With DFT-PBEsol, we obtain for rhombohedral Hf₃Si₃N₈ in R3 a volume of 11.6 Å³/atom.

Calculations on Bi2Te2Se in R-3m (-1% biaxial strain in the (0001) plane) with GFN1-xTB (tight binding) yield a volume of 28.3 Å³/atom.

Calculations on rhombohedral PbZnSeTe in R3m with MACE-MPA-0 (machine-learned potential) yield a volume of 30.7 Å³/atom.

With DFT-PBEsol, we obtain for orthorhombic Zr₃WRu₂Si₃ in Amm2 a volume of 15.8 Å³/atom.

Calculations on Ba2MnVSb4 in I-4m2 (+3% biaxial strain in the (001) plane) with DFT-PBEsol (remark: not the ground state) yield a volume of 29.3 Å³/atom.

With DFT-PBEsol, we obtain for trigonal Te in P3121 (+0.75% biaxial strain in the (10-10) plane) a volume of 33.3 Å³/atom. Measurements on unstrained Te (P3121) find a volume of 33.99 Å³/atom (diffraction).

Calculations on SnGe2 in P-6m2 (-1% biaxial strain in the (0001) plane) with DFT-PBE yield a volume of 27.4 Å³/atom.

Calculations on orthorhombic Li₂InN in Cmcm with PET-MAD-S 1.6 (machine-learned potential) (remark: doubtful: it relaxed to a cell whose proportions differ from the given one's by over 8%) yield a volume of 12.9 Å³/atom.

Calculations on monoclinic GaAlO₃ in P2₁ (+0.75% [100] uniaxial strain) with PET-MAD-S 1.6 (machine-learned potential) yield a volume of 13.8 Å³/atom.

Calculations on O3-NaScO₂ in R3̄m (biaxial ε∥ = -1.5%, (0001) plane) with DFT-PBE yield a volume of 11.7 Å³/atom. In the lab, unstrained NaScO2 (R-3m) shows a volume of 11.77 Å³/atom (diffraction).

With DFT-PBE, we obtain for NbNO in I41md a volume of 13.4 Å³/atom. In experiments on NbNO (P21/c), the volume is 10.65 Å³/atom (diffraction).

With PET-OMat-S (machine-learned potential), we obtain for monoclinic Ge₃SiO₈ in P2 (biaxial ε∥ = +0.5%, (001) plane) a volume of 9.2 Å³/atom.

With PET-OMAD-S (machine-learned potential), we obtain for Cd3SSeTe in Imm2 (-1% biaxial strain in the (001) plane) a volume of 28.7 Å³/atom.

With DFT-PBE, we obtain for rhombohedral PbZrO₃ in R3m a volume of 15.0 Å³/atom. When PbZrO3 (Pbam) is measured, the volume is 14.27 Å³/atom (100 K, diffraction).

With DFT-PBE, we obtain for PtRu3 in R-3m a volume of 14.3 Å³/atom.

With PET-MAD-S 1.6 (machine-learned potential), we obtain for orthorhombic KNbO₃ a volume of 13.1 Å³/atom. As measured, KNbO3 (Amm2) has a volume of 12.94 Å³/atom (diffraction).